| Compound | Symmetry | Case | Functional | E_form [eV per atom] | experiment |
|---|---|---|---|---|---|
| Sr7Cu16CoO24 | P1 | - | r2SCAN+U | -1.48 | - |
| lutetium titanium oxide (Lu4Ti3O12) | P-1 | - | r²SCAN | -3.63 | - |
| barium holmium oxide (Ba3Ho4O9) | R32 | - | r2SCAN+rVV10 | -3.58 | - |
| CdZn2Te2Se | Cc | - | HSE06+D3 | -0.59 | - |
| intermetallic TaAu8 | I4/mmm | - | r²SCAN | 0.04 | - |
| Sr3ZnNb2O9 | P-3m1 | - | r²SCAN | -3.01 | - |
| intermetallic SrCu | Pm-3m | - | r2SCAN+rVV10 | 0.12 | - |
| Ba2Sb2O7 | Imma | - | r²SCAN | -2.24 | - |
| strontium platinum silicide (Sr2Pt2Si) | C2/c | - | r2SCAN+rVV10 | -0.94 | - |
| CoCr4Sn3(PO4)8 | Cm | - | r2SCAN+U | -2.27 | - |
| intermetallic SmPtSn | Pnma | - | r²SCAN | -1.16 | - |
| hafnium manganese germanide (HfMnGe2) | Pbam | - | r²SCAN | -0.46 | - |
| orthorhombic BeSiN2 | Pna2_1 | - | HSE06+D3 | -1.42 | - |
| Ag2CdGeS4 | Pna21 | - | r²SCAN | -0.45 | - |
| HfNbC2 | C2/m | - | r²SCAN | -0.88 | - |
| CsCl-type CsAu | Pm-3m | - | r²SCAN | -0.37 | - |
| rhombohedral CdTiO3 | - | - | optB86b-vdW | -2.45 | formation enthalpy = -1231 kJ/mol (298 K, Barin's thermochemical tables) |
| ScZrCN | R3m | - | r²SCAN | -1.48 | - |
| CdCr2SeS3 | Imm2 | - | r2SCAN+rVV10 | -0.96 | - |
| SrCd2 | P6/mmm | - | r2SCAN+rVV10 | -0.35 | - |
| yttrium hafnium nitride (YHf4N4) | I4/m | - | r²SCAN | -1.69 | - |
| hafnium tantalum carbide (HfTa3C2) | P-3m1 | - | r²SCAN | -0.64 | - |
| C40 CrSi2 | P6_222 | - | r²SCAN | -0.25 | formation enthalpy = -0.3472 eV/atom (hexagonal, 298 K) |
| intermetallic Ca2Ag12Al5 | R-3m | - | r²SCAN | -0.17 | - |
| Cu2ZnSnSe2S2 | C2 | - | r²SCAN | -0.52 | - |
| PrTeSe2 | Cmcm | - | r2SCAN+D4 | -1.39 | - |
| scandium silicide (Sc5Si3) | P6_3/mcm | spin-restricted | r²SCAN | -0.81 | Sc5Si3 (P63/mcm): formation enthalpy = -719.1 kJ/mol, or -0.9316 eV/atom (solute-solvent drop calorimetry at 1473 K) |
| hafnium nitride (Hf27N26) | Fm-3m | spin-restricted | r²SCAN | -1.85 | - |
| Na2BaSi4 | Ima2 | - | HSE | -0.18 | - |
| gadolinium nickel telluride (Gd6NiTe2) | P-62m | - | r²SCAN | -0.79 | - |
| yttrium nickel aluminum oxide (Y8NiAl7O24) | P-1 | - | r2SCAN0 | -3.57 | - |
| strontium calcium oxide (Sr4CaO5) | C2/m | - | r²SCAN | -3.00 | - |